DFT results

Calculations on K₅AuO₂Te in P4/mmm with HSE03+SOC yield a bulk modulus of 24 GPa. With PET-OMat-S (machine-learned potential), we obtain for SrAuIn₂Ge in I4mm (uniaxial ε_[110] = +1%, ε_⊥ = 0) (remark: without LO-TO splitting) a highest zone-center phonon frequency of 179 cm-1. Calculations on r-BN in R3m (+1% uniaxial strain along [11-20]) with DD-RSH-CAM yield a calculated smallest direct gap of 7.250 eV. In the lab, BN (hexagonal (layered), P63/mmc) shows a smallest direct gap of 6.42 eV (film, 300 K, photocurrent excitation spectroscopy). Calculations on CsSbO₂ in C2/c with PET-OMAD-S (machine-learned potential) yield a shear modulus (Hill average) of 9.58 GPa, a Young's modulus (Hill average) of 25.05 GPa, a Poisson's ratio (Hill average) of 0.307, a longitudinal speed of sound in a polycrystal of 2.611 km/s, a transverse speed of sound in a polycrystal of 1.377 km/s and an elastic Debye temperature of 159.9 K. Calculations on TaW₂MoCo₂ in Fmm2 with GAM yield a volume of 14 Å³/atom. Calculations on TlScF₆ in R-3 with PET-OMat-S (machine-learned potential) (remark: without LO-TO splitting) yield a highest zone-center phonon frequency of 559 cm-1. With rev-vdW-DF2, we obtain for Y₃S₂ in R-3m a density of states within about 0.2 eV of the Fermi level of 0.935 states/eV per atom. With r2SCAN+rVV10, we obtain for TiCoZn in Cmcm (using the ZrCoZn cell parameters) a density of states within about 0.2 eV of the Fermi level of 0.528 states/eV per atom.